DFT results

We ran PBE+D3(BJ) on monoclinic BiSbTe₃ (P2₁/m) and found that its volume is 32.4 Å³ per atom. We ran PBE+D3 on tetragonal AlIn₂LiP₄Sr (P4̄2m) and found that its volume is 25.0 Å³ per atom. When cubic Na₄NbO₁₂Ta₃ (Im3̄m) is calculated with LDA, the volume is 12.0 Å³ per atom. In the lab, AgTlI2 (I4/mcm) shows a volume of 33.30 Å³/atom (diffraction). When AgTlI2 (I4/mcm) is calculated with PBEsol, the volume is 31.9 Å³ per atom.